Computed values

At the r²SCAN+rVV10 level, Ba4Hf3O10 [I4/mmm] shows an E_f of -3.6 eV/atom.

At the the study of doping limits (r²SCAN+rVV10, against HSE06's band edges) level, Zn2SnSiP4 [#82] shows an n-type dopability limit below the conduction-band minimum (CBM) of 0.355 eV and a p-type doping limit above the VBM of 0.05 eV.

According to r2SCAN meta-GGA, Mg2CdTe3 [#9] has an E_f of -0.9 eV/atom.

According to r²SCAN+rVV10, InSbSe [#6] has a D_calc of 5.23 g/cc, an E_compound − E_competing phases of 29 meV per atom and a cohesive energy of 3.12 eV/atom.

According to r2SCAN meta-GGA, a (001)-oriented surface of Ti4CN2 [#63] has a workfunction of 3.7 eV.

According to r2SCAN meta-GGA, a (110)-oriented surface of Hf2TiSi2 [#127] has a surface formation energy of 2.5 J m⁻².

At the r²SCAN with independent particles and HSE06's gap level, Y2CS [R-3m] (gap: HSE06, wavelength: 589, thickness: 500) shows a difference in optical absorption threshold between polarizations of 0.22 eV, a linear absorption coefficient at a wavelength of 589 nm of 23.56 per μm, a theoretical maximum solar cell efficiency for a film 500 nm thick of 9.7 % and a high-frequency dielectric constant ε∞ in the independent-particle approximation of 12.57.

According to r2SCAN meta-GGA, interstitial C in hcp Fe [P63/mmc] has a binding energy for single-C insertion of 0.67 eV, a volume change on inserting one C atom of 5.0 Å3 and a total magnetic moment of the cell with one extra C atom relative to the pristine cell of -2.21 Bohr magnetons.

According to r2SCAN meta-GGA, Cu2GaBS4 [I-4] has a r2SCAN high-frequency relative permittivity of 7.51.

According to r2SCAN meta-GGA, VBe16Sn7Ge8As32 [#81] has a D_calc of 4.98 g/cc, an E_compound − E_competing phases of 33 meV per atom, a cohesive energy of 3.53 eV/atom and a Fermi-level density of states of 0.00 per eV per atom.

In experiments on MgSc2S4 (Fd-3m), the band gap is 3.0 eV (powder, 300 K, optical). According to r²SCAN+rVV10, spinel MgSc2S4 has a computed energy gap of 2.0 eV.

At the the Wannier-Mott model (on r²SCAN's masses and permittivity) level, Ag2SnSe2S [#36] (remark: by the Wannier-Mott model) shows a computed exciton binding energy included in the optical gap of 0.01 eV.

According to r2SCAN meta-GGA, YNi4As2 [#136] has a V/N of 14 Å³ per atom.

When Ga2O3 (C2/m) is measured, the density is 5.88 g/cm³ (beta) and the cohesive energy is 4.94 eV per atom (heats of formation). According to r2SCAN meta-GGA, β-Ga2O3 [#12] has a D_calc of 5.90 g/cc, an E_compound − E_competing phases of -333 meV per atom and a cohesive energy of 4.88 eV/atom.

At the r²SCAN+rVV10 level, columbite-type CdV2O6 shows a magnetic moment of 0.0 Bohr magnetons per atom.

According to r2SCAN meta-GGA, a (11-3)-oriented surface of Y2IrO6 [#14] has a surface formation energy of 1.0 J m⁻².

According to r2SCAN meta-GGA, a (170)-oriented surface of LaIrIn2 [#63] has a workfunction of 3.4 eV.

At the r2SCAN meta-GGA level, the (11-1) surface of ZrMoO4 [P2/c] shows a surface formation energy of 1.1 J m⁻².

At the r2SCAN meta-GGA level, Ba6IrO2 [#15] shows an E_f of -1.3 eV/atom.

According to r2SCAN meta-GGA, Nd3Ir [#62] has a D_calc of 8.69 g/cc, an E_compound − E_competing phases of 2 meV per atom and a Fermi-level density of states of 1.00 per eV per atom.

At the G0W0 with spin-orbit coupling level, LiSbF4 [#198] shows a computed energy gap of 8.5 eV.

According to r2SCAN meta-GGA, Pd8C [Fm-3m] (no spin) has a D_calc of 11.22 g/cc, a cohesive energy of 4.43 eV/atom and a Fermi-level density of states of 0.613 per eV per atom.

At the r²SCAN+U level, a (21-34)-oriented surface of Sc3CrO6 [#148] shows a surface formation energy of 1.5 J m⁻².

According to r2SCAN meta-GGA, Pr4CuS3 [#139] has a D_calc of 6.00 g/cc, an E_compound − E_competing phases of 17 meV per atom and a Fermi-level density of states of 0.65 per eV per atom.